{"compound": "rhombohedral Sb", "space_group": "R-3m", "system": "+2% biaxial strain in the (0001) plane", "method": "DFT (PBE)", "computed bandgap [eV]": 0.00, "measured": "unstrained Sb (amorphous): band gap = 0.1 eV"}
{"compound": "2H-SiC", "system": "+3% (0001) biaxial strain, out-of-plane dimension fixed", "method": "HSE06@PBE", "computed bandgap [eV]": 3.34, "measured": "unstrained SiC (2H, P63mc): band gap = 3.33 eV (indirect)"}
{"compound": "ordered InSe0.5S0.5", "space_group": "R3m", "method": "DFT-LDA", "hole effective mass mh* harmonically averaged over directions [m0]": 0.206, "polycrystalline shear modulus in the Voigt-Reuss-Hill approximation [GPa]": 17.35, "polycrystalline Young's modulus (Hill) [GPa]": 44.03, "C11 [GPa]": 78.73, "C12 [GPa]": 26.05}
{"compound": "TiP-type ZrAs", "method": "DFT (r2SCAN)", "density of states within about 0.2 eV of the Fermi energy [states/eV per atom]": 0.323}
{"compound": "rock-salt YAs", "space_group": "Fm-3m", "system": "-4.5% biaxial strain in the (001) plane", "method": "DFT (PBEsol)", "density of states within about 0.2 eV of the Fermi energy [states/eV per atom]": 0.122, "directionally averaged bare plasma frequency [eV]": 2.921, "c-axis unscreened plasma energy [eV]": 2.796, "direction-averaged ρλ [10⁻¹⁶ Ω m²]": 44.99, "bulk resistivity × MFP, basal plane [10⁻¹⁶ Ω m²]": 42.93, "ρ0 × λ (∥ c) [10⁻¹⁶ Ω m²]": 49.77}
{"compound": "wurtzite GaN", "space_group": "P63mc", "system": "(11-20) in-plane biaxial strain of +0.8%", "method": "DFT (PBEsol)", "average volume per atom [Å3/atom]": 11.5, "measured": "unstrained GaN (P63mc): volume = 11.52 Å³/atom (diffraction)"}
{"compound": "ordered Sc0.5Ga0.5N", "space_group": "R-3m", "method": "PBEsol on HSE06 bands + spin-orbit coupling", "remark": "doubtful", "electron mobility averaged over all directions at room temperature [cm²/(V s)]": 276.3, "in-plane (basal) electron mobility at room temperature [cm²/(V s)]": 266.8, "c-axis electron mobility μn (300 K) [cm²/(V s)]": 295.3, "300 K electron mobility averaged within the strain plane [cm²/(V s)]": 266.8, "out-of-plane electron mobility at room temperature under in-plane strain [cm²/(V s)]": 295.3, "orientation-averaged mobility of holes at room temperature [cm²/(V s)]": 115.5}
{"compound": "PdPtSn2", "space_group": "P-3m1", "method": "optB86b-vdW", "computed bandgap [eV]": 0.00}